Simulation summary

compound	symmetry	case	theory	calculated band gap [eV]	lab value
GeSi3O8	P321	-	HSE06@PBE	6.43	-
SnHfO₄	P-4m2, #115	on the lattice of HfTiO4	DFT-PBE	2.15	-
ordered GaAs₀.₂₅P₀.₂₅Sb₀.₅	P-4m2, #115	+1.12% shear strain between [110] and [001]	vdW-DF2	0.00	-
NbYO₄	I-4m2, #119	at 8 GPa	DFT-PBE	1.91	NbYO4 (C2/c) at ambient pressure: band gap 4.4 eV (transmittance)
thortveitite-type In2Ge2O7	C2/m	+1.5% biaxial strain in the (001) plane	DFT-PBEsol	1.85	unstrained In2Ge2O7 (C2/m): band gap 4.43 eV
Sn3Pb3Si2	P3m1	+2% uniaxial strain along [1-100]	DFT-PBE	0.00	-
beta1-ZnNi	-	-1.5% uniaxial strain along [100]	DFT-PBEsol	0.00	-
GeBi₃SbTe₇	P3m1, #156	+3% biaxial strain in the (0001) plane, other dimensions held	optB86b-vdW	0.30	-
SnSrHf2O6	Amm2	-	PBE0@PBE	5.23	-
Ta₃SbO₁₀	Pm, #6	-0.8% uniaxial strain along [100]	HSE06@PBE	3.58	-
ordered Sn₀.₅Ge₀.₅Bi₂Te₄	-	2D sheet	DFT-HSE06	1.00	-
ordered Ge₀.₅Si₂.₅N₄	I-4, #82	+1.5% biaxial strain in the (100) plane	DFT-r2SCAN	3.93	-